First-principles data

crystal & space group & system & theory & result & lab value \\
\hline
CaZrO3 (calcium zirconium trioxide) & R3c, #161 & - & r²SCAN & magnetic moment 0.00 μB per atom & - \\
FeCo4Al & C2/m & - & PBEsol+DMFT at 600 K with a fixed double counting, paramagnetic & energy gap from paramagnetic DMFT 0.0 eV; largest unscreened (instantaneous) local moment along one axis within DMFT 2.65 μB; largest long-time local moment (z component, paramagnetic DMFT) 2.37 μB & - \\
CaCl2F8 & P4/mcc, #124 & - & HSE06 & calculated lowest direct bandgap 5.44 eV & - \\
Sr2AuCdSnBi & P3m1, #156 & - & r²SCAN+rVV10 & shear modulus 29 GPa; E-modulus 71 GPa & - \\
FeScRuO5 & C2/m & - & r²SCAN+U & enthalpy of formation -2.15 eV/atom & - \\
HfV6Rh & P4/mmm, #123 & - & r²SCAN & enthalpy of formation -0.08 eV/atom & - \\
Ti3B & Cmcm, #63 & - & r²SCAN & maximum magnetic moment on an individual atom 0.35 μB; saturation magnetization 0.00 T; unsigned degree of spin polarisation at E_F 0.00 %; magnetic energy difference ΔE = E_other − E_FM (lowest-energy other order) -11.7 meV per magnetic atom & - \\
LiCoBr2F & Ibam, #72 & - & r²SCAN+U & maximum magnetic moment on an individual atom 2.57 μB; saturation magnetization 0.00 T; magnetic energy difference ΔE = E_other − E_FM (lowest-energy other order) -48 meV per magnetic atom & - \\
Sr2LaGaS5 & I4/mcm, #140 & - & r²SCAN & enthalpy of formation -1.95 eV/atom & - \\
CoAlBO4 & Pnma, #62 & element: Co & PBEsol+U+V (U and V by linear response) & highest PBEsol+U+V on-site magnetic moment 2.62 μB & - \\
MnRhO4 & I41md, #109 & - & HSE06 & calculated bandgap 1.38 eV & - \\
ZrI2Br & C2/m, #12 & - & r²SCAN+D4 & magnetic moment 0.00 μB per atom & - \\
Cr2Te3 & P-31c & - & r²SCAN & maximum magnetic moment on an individual atom 3.36 μB; saturation magnetization 0.55 T; unsigned degree of spin polarisation at E_F 76 %; magnetic energy difference ΔE = E_other − E_FM (lowest-energy other order) 34 meV per magnetic atom & ordered moment 2.6 μB (trigonal, Cr-deficient NiAs-type, for Cr, neutron diffraction), net moment 0.8 μB/atom (from magnetisation measurements) \\
Cr5CoGa2 & P4/mmm, #123 & double counting: fixed, bands: pbesol, kelvin: 600 & PBEsol+DMFT at 600 K with a fixed double counting, paramagnetic & energy gap from paramagnetic DMFT 0.0 eV; mass enhancement m*/m from DFT+DMFT 1.94; electronic specific heat coefficient γ per formula unit from dynamical mean-field theory 32.7 mJ/(mol K²); local magnetic moment at long times in dynamical mean-field theory 1.18 μB; DMFT instantaneous local magnetic moment 2.43 μB & - \\
Na4CrOsW2O12 & P-1 & - & r²SCAN+U & magnetic moment 0.00 μB per atom & - \\
KNaBa2CrRu2TaO12 & Cmme, #67 & - & r²SCAN & D_calc 6.51 g/cm³; formation energy ΔE_cp relative to the most competing phases 70 meV/atom; energy of cohesion 5.45 eV/atom & - \\
Cs2Au2Sn & Fdd2, #43 & - & HSE06 & calculated lowest direct bandgap 0.86 eV; calculated E_g^SOC 0.75 eV & - \\
(001) Cu3Rh2Ir6PS16 surface & I-42m, #121 & - & r²SCAN & γ_surf 0.74 J/m2 & - \\
Pd2SnRuTe6 & Pm, #6 & - & r²SCAN+rVV10 & D_calc 8.07 g/cm³; formation energy ΔE_cp relative to the most competing phases 37 meV/atom; energy of cohesion 3.75 eV/atom; total DOS at the Fermi energy 0.30 per eV per atom & - \\
Sr2V3O9 & Cc, #9 & - & HSE06 & average volume per atom 13.3 Å³/atom & - \\
LiFeS2 & R3m, #160 & - & r²SCAN & enthalpy of formation -0.83 eV/atom & - \\
Hg2AuGaTe4 & I-42m, #121 & - & r²SCAN+rVV10 & enthalpy of formation -0.19 eV/atom & - \\
SrAlC2 & C2/m, #12 & - & r²SCAN & calculated lowest direct bandgap 1.62 eV & - \\
SrCoPdP2 & C2/m, #12 & - & r²SCAN & enthalpy of formation -0.72 eV/atom & - \\